DFT results

Formula; Space group; experiment; Method; Result
Pt2Si; I4/mmm; formation enthalpy -213 kJ/mol, or -0.737 eV/atom (298 K); revPBE+D3; formation enthalpy -0.74 eV per atom
cattierite (CoS2); -; a = 5.538 Å (295 K, diffraction); r²SCAN+D3; length of lattice vector a 5.494 Å